* NbO2F (niobium dioxide fluoride) in No. 38: the learned potential PET-MAD, at its own relaxed structure and not DFT's equilibrium volume predicted by a machine-learned interatomic potential 15.40 Å3/atom, MLFF-predicted E_form after MLFF relaxation -2.977 eV atom⁻¹, ΔE_MLIP vs. competing phases (all phases MLIP-relaxed) 110 meV per atom
* Mo2Hf4La in No. 38: the learned potential PET-MAD, at its own relaxed structure and not DFT's equilibrium volume predicted by a machine-learned interatomic potential 21.45 Å3/atom, MLFF-predicted E_form after MLFF relaxation 0.197 eV atom⁻¹, ΔE_MLIP vs. competing phases (all phases MLIP-relaxed) 267 meV per atom
* CoMoVSi in No. 216: the learned potential PET-OMATPES, at its own relaxed structure and not DFT's equilibrium volume predicted by a machine-learned interatomic potential 12.58 Å3/atom, MLFF-predicted E_form after MLFF relaxation -0.264 eV atom⁻¹, ΔE_MLIP vs. competing phases (all phases MLIP-relaxed) 199 meV per atom
* Ga2Zn3N4 in No. 194: the learned potential PET-MAD, at its own relaxed structure and not DFT's equilibrium volume predicted by a machine-learned interatomic potential 11.56 Å3/atom, MLFF-predicted E_form after MLFF relaxation -0.256 eV atom⁻¹, ΔE_MLIP vs. competing phases (all phases MLIP-relaxed) 63 meV per atom
* SrGaS3 in P21/c: the learned potential PET-MAD, at its own relaxed structure and not DFT's equilibrium volume predicted by a machine-learned interatomic potential 23.50 Å3/atom, MLFF-predicted E_form after MLFF relaxation -1.401 eV atom⁻¹, ΔE_MLIP vs. competing phases (all phases MLIP-relaxed) 63 meV per atom
* AgNaO2 in No. 58: the learned potential PET-MAD, at its own relaxed structure and not DFT's equilibrium volume predicted by a machine-learned interatomic potential 12.68 Å3/atom, MLFF-predicted E_form after MLFF relaxation -0.772 eV atom⁻¹, ΔE_MLIP vs. competing phases (all phases MLIP-relaxed) 62 meV per atom
* BaCo4Pt2 in P-4: the learned potential PET-OMATPES, at its own relaxed structure and not DFT's equilibrium volume predicted by a machine-learned interatomic potential 15.69 Å3/atom, MLFF-predicted E_form after MLFF relaxation -0.289 eV atom⁻¹, ΔE_MLIP vs. competing phases (all phases MLIP-relaxed) 104 meV per atom
* NiB7 in No. 12: the learned potential PET-OMATPES, at its own relaxed structure and not DFT's equilibrium volume predicted by a machine-learned interatomic potential 7.89 Å3/atom, MLFF-predicted E_form after MLFF relaxation 0.067 eV atom⁻¹, ΔE_MLIP vs. competing phases (all phases MLIP-relaxed) 129 meV per atom
* LaInO3 (lanthanum indium oxide) in No. 167: the learned potential PET-MAD, at its own relaxed structure and not DFT's equilibrium volume predicted by a machine-learned interatomic potential 14.01 Å3/atom, MLFF-predicted E_form after MLFF relaxation -2.755 eV atom⁻¹, ΔE_MLIP vs. competing phases (all phases MLIP-relaxed) 44 meV per atom [lab value: LaInO3 (Pnma): volume 13.97 Å³/atom (295 K, diffraction)]
* ZrN (zirconium(III) nitride) in No. 194: the learned potential PET-MAD, at its own relaxed structure and not DFT's equilibrium volume predicted by a machine-learned interatomic potential 17.08 Å3/atom, MLFF-predicted E_form after MLFF relaxation -1.370 eV atom⁻¹, ΔE_MLIP vs. competing phases (all phases MLIP-relaxed) 591 meV per atom [lab value: ZrN (Fm-3m): volume 11.99 Å³/atom (diffraction); ZrN (fcc metal lattice, Fm-3m): formation enthalpy -365.3 kJ/mol (298 K)]
* NiTe (nickel monotelluride) in No. 160: the learned potential PET-OMATPES, at its own relaxed structure and not DFT's equilibrium volume predicted by a machine-learned interatomic potential 19.11 Å3/atom, MLFF-predicted E_form after MLFF relaxation -0.195 eV atom⁻¹, ΔE_MLIP vs. competing phases (all phases MLIP-relaxed) 9 meV per atom [lab value: NiTe (NiAs type, P63/mmc): formation enthalpy -8.52 kcal/mol (298 K); NiTe (P63/mmc): volume 18.45 Å³/atom (diffraction)]
* Mo2O5 (dimolybdenum pentoxide) in No. 141: the learned potential PET-MAD, at its own relaxed structure and not DFT's equilibrium volume predicted by a machine-learned interatomic potential 13.07 Å3/atom, MLFF-predicted E_form after MLFF relaxation -2.056 eV atom⁻¹, ΔE_MLIP vs. competing phases (all phases MLIP-relaxed) 46 meV per atom